Calculated properties

[r2SCAN+SOC] Tl2Ga3P3S3 (Pm): calculated smallest direct gap = 1.007 eV
[r2SCAN meta-GGA] CoSi2 (I4/mcm) (remark: without LO-TO splitting): highest zone-center phonon frequency = 438 cm-1
[DFT (PBEsol)] Ga3In3Sb5P (Cm): longitudinal speed of sound in a polycrystal = 3.852 km/s, transverse speed of sound in a polycrystal = 2.129 km/s, elastic Debye temperature = 227.8 K
[PBEsol+DMFT] HfTiSi (P4/nmm), +1.6% uniaxial strain along [110]: largest lasting moment of a d shell in the paramagnet = 0.280 μB, largest instantaneous moment of a d shell = 1.653 μB, mass enhancement of the quasiparticles = 1.218
[DFT-LDA] BiNaSTe (R3m): formation energy = -0.7 eV/atom
[DFT (PBEsol)] CuAgSr2S4 (C2/m): formation energy = -1.0 eV/atom
[PET-MAD-S 1.6+D3(BJ) (machine-learned potential)] Al2GaP2Sb (I-4m2), under uniaxial strain of -1.2% in the [001] direction: energy relative to the unstrained cell = 0.800 meV/atom, uniaxial stress, positive in tension = -0.879 GPa
[DFT (PBEsol)] silver plumbite (Ag2PbO2) (C2/c): lattice constant a = 8.596 Å, lattice constant b = 8.685 Å, lattice constant c = 6.024 Å, density = 8.874 g/cm³, mean distance to the nearest neighbour = 2.110 Å, β of the conventional cell = 130.8 °; vs expt.: b = 8.704 Å (crystal structure refinement, on the paper's own axes)